Calculations on cesium lithium chromate [F-43m, no. 216] ((111) plane strained biaxially by +3%) with AM05 yield a calculated band gap of 2.73 eV.
Calculations on ordered W0.5Mo0.5SSe [P-6m2, no. 187] with PBE+D3(BJ) yield a hole effective mass m_h* harmonically averaged over directions of 0.753 m_0, an isotropic shear modulus μ (Hill approximation) of 45.86 GPa, a VRH-averaged elastic modulus E of 109.7 GPa, an elastic stiffness c11 of 218.1 GPa and an elastic stiffness c12 of 45.41 GPa.
Calculations on LaYAl2O6 [R32, no. 155] (under uniaxial strain of +3.6% in the [11-20] direction, other dimensions fixed) with r2SCAN+D3(BJ) (remark: doubtful: the cells may differ in a second way, such as a distortion that only some of them made, so their differences needn't come from the stated change) yield a hole effective mass m_h* harmonically averaged over directions of 1.077 m_0 and an E_strained − E_unstrained of 14.77 meV per atom.
With PBE, we obtain for Sn2GeSiO8 [C2] an electron effective mass m* of 0.47 m_0.
Calculations on ordered InP0.5As0.5 [P-4m2, no. 115] ((001) plane strained biaxially by +0.75%) with GW (G₀W₀@PBE) yield a calculated band gap of 0.55 eV.
With r²SCAN, we obtain for C40 tungsten disilicide (+2% biaxial (11-20) strain at constant perpendicular cell length) a ⟨d_NN⟩ of 2.605 Å, a shortest W–X distance (X in the first shell) of 2.617 Å and a distance from tungsten to the furthest atom in its first coordination sphere of 2.725 Å.
Calculations on silver chromium disulfide [R3m, no. 160] ((0001) plane strained biaxially by +2%) with PBEsol yield a highest spin moment of any atom of 2.638 μB, an E_strained − E_unstrained of 5.179 meV per atom and a ⟨σ_∥⟩ (tension positive) of 2.338 GPa. Experiment gives unstrained AgCrS2 (R3m) an ordered moment of 2.66 μB (for Cr, 1.5 K, neutron powder diffraction).
With PBEsol, we obtain for GaAl2Sb3 [Imm2, no. 44] (ε_[010] = +0.75%, uniaxial) (remark: doubtful) a mean electronic dielectric constant ε_∞ of 14.07 and an isotropically averaged refractive index n(λ → ∞) of 3.751.
With r²SCAN, we obtain for Na2BiSbO6 [R3, no. 146] ((0001) plane strained biaxially by +0.5%) an electron effective mass m* of 0.45 m_0.
With PBEsol, we obtain for β-tridymite silicon dioxide ((0001) plane strained biaxially by -1.2%) an electron effective mass m* of 0.60 m_0. Experimentally, SiO2 (amorphous) has an electron mass of 0.5 m_e (film, tunnelling effective mass, thermally grown thin oxide, Fowler-Nordheim tunnelling).
With AM05, we obtain for TaCrCN [R3m, no. 160] a magnetic moment per atom of 0.47 μB per atom.
Calculations on In7P4As2Sb [Cm, no. 8] with PBEsol yield a formation energy per atom of -0.17 eV/atom.
With WC, we obtain for CoPt2Ni9 [P4/mmm] a magnetic moment per atom of 0.69 μB per atom.
With PBE, we obtain for magnesium phosphide [Pn-3m, no. 224] a volume of 21.8 A^3/atom. Measurements on it find a volume of 20.75 Å³/atom (diffraction).
Calculations on Fe2CoNi2 [I4mm, no. 107] (ε_[001] = -1.2%, uniaxial) with PBEsol yield a volume of 10.6 A^3/atom.
Calculations on CuAlSSe [Cc, no. 9] with r²SCAN yield an electron effective mass m* of 0.20 m_0.
With PBEsol, we obtain for Hf2Zr3CN4 [R-3m] a formation energy per atom of -1.81 eV/atom.
Calculations on CdI2-type nickel ditelluride ((0001) plane strained biaxially by +1%) with LDA (remark: without LO-TO splitting) yield a highest-frequency Γ mode without LO–TO splitting of 221 cm^-1.
With revTPSS, we obtain for V2AlC MAX phase [P63/mmc] (+3% uniaxial strain along [0001]) a D(E) averaged from about 0.2 eV below to about 0.2 eV above E_F of 0.563 states/eV per atom.
Calculations on a nanosheet of molybdenum(IV) sulfide (uniaxial Δa/a_0 = +0.75%, with a the shortest lattice vector) with PBEsol yield a ⟨d_NN⟩ of 2.389 Å, a distance between the outermost atomic planes of 3.113 Å, a shortest Mo–X distance (X in the first shell) of 2.389 Å, a distance from molybdenum to the furthest atom in its first coordination sphere of 2.395 Å and a resulting in-plane strain in the transverse direction of -0.175 %.
Calculations on AuCu2Sn3 [Cm, no. 8] with r²SCAN yield a shortest Cu–X distance (X in the first shell) of 2.499 Å and a distance from copper to the furthest atom in its first coordination sphere of 2.894 Å.
With r2SCAN+rVV10, we obtain for Re2CoB2 [P4/mbm, no. 127] a D(E) averaged from about 0.2 eV below to about 0.2 eV above E_F of 0.604 states/eV per atom.
Calculations on ZrAl [P4/mmm, no. 123] (ε_[001] = +1.6%, uniaxial) with r²SCAN yield a mean ε_trans of -0.527 %.
With r²SCAN, we obtain for YLuTaNbO8 [P2, no. 3] (remark: doubtful) an electron effective mass m* of 3.88 m_0.
Calculations on Al3As2Sb [P3m1] with SCAN yield a S-wave velocity of the polycrystalline material of 3.187 km/s and a θ_D^el of 360.9 K.
With PBEsol, we obtain for orthorhombic MgSiN2 [Pna21] an a of 5.276 Å, a b of 6.472 Å, a lattice constant c of 4.994 Å, a D_calc of 3.132 g cm⁻³, a ⟨d_NN⟩ of 1.827 Å and a shortest Si–X distance (X in the first shell) of 1.737 Å. As measured, it has a = 5.272, b = 6.473, c = 4.986 Å (300 K, time-of-flight neutron powder diffraction, on the paper's own axes) and a density of 3140 kg/m³ (ceramic, 300 K).
Calculations on indium [Im-3m, no. 229] with r²SCAN yield a volume of 26.4 A^3/atom. In experiments on In (I4/mmm), the volume is 26.02 Å³/atom (diffraction).
Calculations on Pd3In2CuSn2 [Pmm2] (on the lattice of Pd3Ag2CuSn2) with r²SCAN yield a D(E) averaged from about 0.2 eV below to about 0.2 eV above E_F of 0.257 states/eV per atom.
With PBE+D3(BJ), we obtain for Hf2S3Se [P3m1] an elastic stiffness c33 of 44.29 GPa and an elastic stiffness c44 of 12.57 GPa.
Calculations on CdZnS2 [R3m] with Stillinger-Weber (force field) yield a volume of 22.2 A^3/atom.
Calculations on NbTi3O8 [P2/m, no. 10] ((010) plane strained biaxially by -1%) with rSCAN yield a calculated band gap of 0.00 eV.
Calculations on lithium gallium oxide [P4/mmm, no. 123] (ε_[001] = -1.6%, uniaxial) with LDA (remark: without LO-TO splitting) yield a highest-frequency Γ mode without LO–TO splitting of 751 cm^-1.